Computed values

Within r2SCAN, Mo2GaC MAX phase (space group P63/mmc, #194) is found to have an atomic volume of 13 Å³ per atom.

LiNbO2 (space group P63/mmc) (-2% biaxial strain in the (10-10) plane) was studied in HSE06, where its atomic volume equals 9 Å³ per atom. Experiment gives unstrained LiNbO2 (P63/mmc) a volume of 9.66 Å³/atom (diffraction).

Within rVV10, TaWV2S8 (space group Pmm2, #25) ((010) biaxial strain, ε = +0.8%) is found to have an atomic volume of 19 Å³ per atom.

BaNiRhP2 (space group I-4m2) was studied in HSE06, where its atomic volume equals 19 Å³ per atom.

Sc2RuIr (space group Cmmm, #65) was studied in r2SCAN, where its atomic volume equals 16 Å³ per atom.

Rh2AgGa3 (space group P4/mmm, #123) was studied in HSE06 (remark: doubtful: it relaxed to a cell whose proportions differ from the given one's by over 8%), where its atomic volume equals 15 Å³ per atom.

Within bond-order (force field), zinc telluride ((001) biaxial strain, ε = -0.5%) is found to have an atomic volume of 27 Å³ per atom. Measurements on unstrained ZnTe (F-43m) find a volume of 28.08 Å³/atom (diffraction).

Within HISS, Rh2CuAl (space group P4/mmm, #123) is found to have an atomic volume of 13 Å³ per atom.

CdPbSeTe (space group P3m1, #156) (3 GPa) was studied in rVV10, where its atomic volume equals 32 Å³ per atom.

Ta4Mo5 (space group P-3m1, #164) was studied in MACE-MPA-0 (machine-learned potential), where its atomic volume equals 17 Å³ per atom.

Within r2SCAN+SOC, D019 Ti3In (space group P63/mmc, #194) is found to have an atomic volume of 18 Å³ per atom.

Within r2SCAN, Cd6SeTe5 (space group P-4m2, #115) is found to have an atomic volume of 34 Å³ per atom.

Within PBEsol, ZrIrP (space group F-43m, #216) is found to have an atomic volume of 18 Å³ per atom.

Within HSE06+D3(BJ), ThOHF (space group R-3m, #166) is found to have an atomic volume of 13 Å³ per atom.

Within r2SCAN+SOC, TaCoGe (space group P4/nmm) (+0.75% uniaxial strain along [001]) is found to have an atomic volume of 14 Å³ per atom.

Within HSE06+D3, AlSCl (space group P3m1) is found to have an atomic volume of 24 Å³ per atom.

Within rMS-RPBEl, barium disulfide (space group I4/mcm, #140) is found to have an atomic volume of 29 Å³ per atom. In the lab, BaS2 (C2/c) shows a volume of 29.04 Å³/atom (diffraction).

Rh3PtAl4 (space group Pmmm, #47) (3 GPa) was studied in r2SCAN+D3(BJ)+SOC, where its atomic volume equals 13 Å³ per atom.

Within revTPSS, TiRuFeGe (space group F-43m) is found to have an atomic volume of 13 Å³ per atom.

Within PBEsol, Pb2CdS3 (space group Immm, #71) ((001) biaxial strain, ε = +3%) is found to have an atomic volume of 25 Å³ per atom.

Within PET-OMat-S (machine-learned potential), Ba2Ag (space group I4/mcm, #140) is found to have an atomic volume of 44 Å³ per atom.

TiTaCr4 (space group F-43m, #216) ((110) biaxial strain, ε = +2%) was studied in r2SCAN+rVV10, where its atomic volume equals 14 Å³ per atom.

Y3Au3Ag3Al2Ga (space group Imm2) (+2.4% uniaxial strain along [001]) was studied in PET-MAD-S 1.6 (machine-learned potential), where its atomic volume equals 20 Å³ per atom.

Cs3TeO4F (space group P-43m, #215) was studied in HSE06, where its atomic volume equals 27 Å³ per atom.